DFT results

At the SevenNet-l3i5 (machine-learned potential) level, Ga2AlAsSb2 (P3m1) (+1% biaxial strain in the (0001) plane) shows a lowest optical phonon at the zone centre (negative if imaginary) of 42.68 cm⁻¹.

According to PET-OMat-S (machine-learned potential), AlScIn₂N₄ (Pm, no. 6) has a shear modulus (Hill average) of 61.86 GPa, a Young's modulus (Hill average) of 161.5 GPa, a Poisson's ratio (Hill average) of 0.305, a longitudinal speed of sound in a polycrystal of 6.502 km/s, a transverse speed of sound in a polycrystal of 3.443 km/s and an elastic Debye temperature of 472.9 K.

As measured, PbZrO3 (Pbam) has a volume of 14.27 Å³/atom (100 K, diffraction). At the DFT-PBE level, PbZrO₃ (lead(II) zirconate) (P4mm, no. 99) shows a volume of 15.0 Å³ per atom.

According to DFT-PBE, TaSrO₃ (Pm3̄m, no. 221) (lattice parameters set to BaTaO₃ values) has a density of states within about 0.2 eV of the Fermi level of 0.253 states/eV per atom, a shear modulus (Hill average) of 72.35 GPa, a Young's modulus (Hill average) of 187.1 GPa, an elastic constant C11 of 306.2 GPa, an elastic constant C12 of 72.39 GPa and an elastic constant C44 of 51.94 GPa.

According to DFT-PBE, SnSi6C7 (R3m) (-1% biaxial strain in the (11-20) plane) has a strain normal to the (11-20) plane of 0.382 %.

As measured, unstrained ZnV2O6 (C2) has a volume of 11.07 Å³/atom (diffraction). According to PET-OMAD-S (machine-learned potential), brannerite-type zinc metavanadate (C2/m, no. 12) (-2.4% uniaxial deformation along [010]) has a volume of 11.4 Å³ per atom.

At the PBE+D3(BJ) level, CuAu-I-type Ga₂SbAs shows a volume of 26.3 Å³ per atom.

At the PET-OMat-S+D3(BJ) (machine-learned potential) level, NbTaP₂ (Pc, no. 7) (-2% (001) biaxial strain) (remark: without LO-TO splitting) shows a highest zone-center phonon of 436 cm⁻¹.

According to DFT-HSE06, a sheet of HfTiAs2Br2 (+2% biaxial strain in its plane) has a calculated band gap of 2.20 eV.

According to DFT-PBEsol, ZnGeN₂ (zinc germanium dinitride) (P3m1, no. 156) has a density of 5.983 g/cm³, a mean distance to the nearest neighbour of 1.873 Å, a lattice constant a of 3.172 Å, a lattice constant c of 5.289 Å and a shortest distance from Zn to another atom of 1.962 Å.

In the lab, Fe (Fm-3m) shows a C11 of 154 GPa (fcc, 1428 K), a C12 of 122 GPa (fcc, 1428 K) and a C44 of 77 GPa (fcc, 1428 K). At the DFT-r2SCAN level, fcc elemental iron (Fm3̄m, no. 225) (remark: not the ground state; doubtful) shows an elastic constant C11 of 93.99 GPa, an elastic constant C12 of 189.4 GPa and an elastic constant C44 of 69.08 GPa.

As measured, MgS (Fm-3m) has a volume of 17.61 Å³/atom (diffraction). At the DFT-PBEsol level, B4 magnesium monosulfide shows a volume of 22.5 Å³ per atom.

At the DFT-PBEsol level, Ta5TiC3Si3 (Cm) (-0.75% biaxial strain in the (001) plane) shows a volume of 13.5 Å³ per atom.

At the DFT (LDA) level, SbGa₂AlN₄ (Pm, no. 6) shows a density of states within about 0.2 eV of the Fermi level of 0.074 states/eV per atom.

According to WC, Pb3STe2 (P-3m1) has a formation energy of -0.47 eV per atom.

According to DFT-PBEsol, Ni₂CoMn (Pmmm, no. 47) (+1.5% (010) biaxial strain) has a lattice constant a of 2.498 Å, a lattice constant b of 3.450 Å, a lattice constant c of 5.013 Å, a density of 8.889 g/cm³, a mean distance to the nearest neighbour of 2.458 Å and a shortest distance from Ni to its first shell of neighbours of 2.445 Å.

At the DFT-r2SCAN level, CrAgCaF₆ (P3̄1c, no. 163) shows a magnetic moment of 0.33 μB per atom.

At the PET-OMat-S (machine-learned potential) level, C14 Laves phase NbFe2 (P63/mmc) (+2.25% shear strain between [0001] and [1-100]) shows an energy relative to the unstrained cell of 1.259 meV/atom and a shear stress of 1.364 GPa.

According to MACE-MPA-0 (machine-learned potential), PtTiSi₂ (Pmn2₁, no. 31) (remark: without LO-TO splitting) has a highest zone-center phonon of 311 cm⁻¹.

At the DFT-PBE level, WMoYCsO₈ (P3m1, no. 156) shows an electron effective mass of 1.54 electron masses.

At the revPBE+D3(BJ) level, AlP (aluminum monophosphide) (R3̄m, no. 166) (under 12 GPa pressure) (remark: doubtful) shows a hole mass (harmonic mean over directions) of 0.427 m_e.

At the DFT-PBE level, γ-FeTiH₂ (Cmmm, no. 65) (P2/m starting geometry) (remark: not the ground state) shows a calculated band gap of 0.00 eV.

At the DFT-PBEsol level, TaSbS₅ (I4mm, no. 107) shows a volume of 33.0 Å³ per atom.

At the MACE-MPA-0 (machine-learned potential) level, La2MoN2O2 (P-6m2) shows a volume of 16.3 Å³ per atom.

In experiments on unstrained Sn2Nb (Fddd), the volume is 22.12 Å³/atom (diffraction). At the PET-MAD-S 1.6 (machine-learned potential) level, Sn₂Nb (Fddd, no. 70) (-1.2% uniaxial deformation along [001]) shows a volume of 22.3 Å³ per atom.

At the DFT-r2SCAN level, NbTaK₂O₆ (P4/mmm, no. 123) (remark: doubtful: it includes the strain energy of another functional's geometry) shows a formation energy of -2.86 eV per atom.

According to PET-OMat-S (machine-learned potential), BiGaCu₆ (P6̄m2, no. 187) (+0.5% (0001) biaxial strain) has a volume of 14.5 Å³ per atom.

According to r2SCAN+D3(BJ)-ATM, KLaHf2O6 (P4/mmm) (at 1.5 GPa) has a volume of 13.7 Å³ per atom.

According to PBE+D3(BJ), Bi2SbTe3 (P3m1) (-1% biaxial strain in the (0001) plane) (remark: doubtful: the gap is so narrow that the bands may be inverted) has a hole mass (harmonic mean over directions) of 0.058 m_e.

According to MACE-MPA-0 (machine-learned potential), Li₂MnF₆ (lithium hexafluoromanganate(IV)) (P3̄m1, no. 164) (+2% (0001) biaxial strain) has an energy relative to the unstrained cell of 2.811 meV/atom and a mean in-plane stress, positive in tension of 2.004 GPa.

At the DFT-PBEsol level, YScIn2N4 (P2/m) (+1% uniaxial strain along [100]) shows an energy relative to the unstrained cell of 0.817 meV/atom and a uniaxial stress, positive in tension of 2.322 GPa.

According to DFT-PBEsol, ZrHf₃O₈ (P4̄m2, no. 115) (lattice parameters set to Hf₃TiO₈ values) has a calculated band gap of 4.34 eV.